MgBe3Ge4P8 (space group C2), (001) plane strained biaxially by -0.75%
functional: GGA-PBEsol
volume per atom: 18.2 Å^3/atom

ScCr2Ge2 (space group I4/mmm)
functional: r²SCAN+SOC
net magnetic moment μ: 0.00 μB/atom

MoZrSnSe6 (space group P312)
functional: rev-vdW-DF2
arithmetic mean of the Voigt and Reuss shear moduli: 20.37 GPa
polycrystalline Young's modulus (Hill): 51.90 GPa
elastic stiffness c11: 82.07 GPa
elastic stiffness c12: 35.33 GPa
elastic stiffness c13: 19.32 GPa
elastic stiffness c33: 49.57 GPa

B2 CoGa (space group Pm-3m), +1.2% uniaxial strain along [001]
functional: r²SCAN-L
⟨vF⟩: 2.631 10⁵ m/s
strain energy Es: 0.555 meV per atom
applied uniaxial stress (σ > 0 for tension): 0.736 GPa

MgHfPtZn (space group P4_2/mmc)
functional: GGA-PBEsol
softest optical mode frequency at q = 0 (negative if unstable): 44.65 cm-1

ordered YGa2Sc0.5Al0.5N4 (space group Amm2)
functional: HSE
volume per atom: 13.1 Å^3/atom

IrRhZnAl (space group P-43m)
functional: r²SCAN
calculated band gap Eg: 0.00 eV

strontium iron molybdenum oxide (Sr2FeMoO6) (space group P4/mmm)
functional: GGA-PBEsol
net magnetic moment μ: 0.33 μB/atom
lab value: Sr2FeMoO6 (tetragonal double perovskite, I4/m): saturation moment per atom 0.34 μB (ceramic, SQUID magnetometry)

CdHfN2 (space group P3m1)
functional: GGA-PBEsol
bulk elastic modulus: 184 GPa

stannite copper manganese tin sulfide
functional: HSE
net magnetic moment μ: 0.62 μB/atom
lab value: saturation moment per atom 0.5875 μB (in a saturating field, 1.4 K, vibrating-sample magnetometry)

InScN2 (space group P-6m2)
functional: GGA-PBEsol
relative energy taking the P-3m1 atomic ordering with 50% unlike-species pairs as zero: 33.52 meV per atom

Nb8Co4SnSb3 (space group Cm), -3.6% biaxial strain in the (100) plane, other dimensions held
functional: BEEF-vdW
calculated band gap Eg: 0.00 eV